Simulation summary

r2SCAN gives PtSe8Sn2Ti (C2/m) a calculated energy band gap of 0.2 eV.
Experiment gives As2Cu2Sr (I4/mmm) a band gap of 0 eV (a metal, no gap). HSE06 predicts that As2Cu2Sr (P-3m1) has a calculated energy band gap of 0.0 eV.
B3LYP predicts that TiGeO4 (Cmmm) (+0.8% biaxial strain in the (001) plane) has a calculated energy band gap of 3.1 eV.
When NaF (Fm-3m) is measured, the band gap is 11.5 eV. PBE0@PBE gives villiaumite (sodium fluoride) a calculated energy band gap of 9.3 eV.
Measurements on As2Fe2La (I4/mmm) find a band gap of 0 eV (ThCr2Si2 type, a metal, no gap). WC predicts that collapsed tetragonal As2Fe2La has a calculated energy band gap of 0.0 eV.
rSCAN gives GeC (P63/mmc) a calculated energy band gap of 0.7 eV.
When Si0.5Ge0.5 (alloy, amorphous) is measured, the optical gap is 1.45 eV (film, hydrogenated a-Si,Ge:H, about 50 at.% Ge, glow discharge, Tauc plot). GW (G₀W₀@PBE) gives GeSi (Pmma) a calculated energy band gap of 0.8 eV.
When unstrained TiO2 (anatase, I41/amd) is measured, the band gap is 3.2 eV (bulk). B3LYP predicts that anatase titania (I41/amd) ((001)-plane biaxial strain: -1%) has a calculated energy band gap of 4.0 eV.
When YTaO4 (P2/c) is measured, the optical gap is 5.1 eV (at an unstated temperature, from absorption and luminescence, on a powder). r2SCAN gives yttrium tantalate (YTaO4) (I-4m2) a calculated energy band gap of 3.0 eV.
optB88-vdW gives GeO6Si2 (C2) (+2% axial strain in the [001] direction) a calculated energy band gap of 4.7 eV.
GW (G₀W₀@PBE) gives SnSiO4 (Cmmm) (-3% biaxial strain in the (001) plane, other dimensions held) a calculated energy band gap of 5.1 eV.
LAK predicts that iron(II) chloride (FeCl2) (P42/mnm) ((001)-plane biaxial strain: -2.4%) (remark: not the ground state) has a calculated energy band gap of 0.0 eV.
PBE predicts that Ge2Pd6Si (P-62m) ((0001)-plane biaxial strain: +1.2%) has a calculated energy band gap of 0.0 eV.
LDA predicts that W3MoSe8 (Pmm2) (+2.4% uniaxial strain along [010]) has a calculated energy band gap of 0.9 eV.
optB88-vdW gives Hf3Zr2N5 (C2/m) (-1.6% uniaxial strain along [001]) a calculated energy band gap of 0.0 eV.
HSE06 gives Ga2In2P3Sb (Amm2) (remark: doubtful: the step to a band edge, which was taken from another method's bands, may not hold here) a calculated energy band gap of 0.0 eV.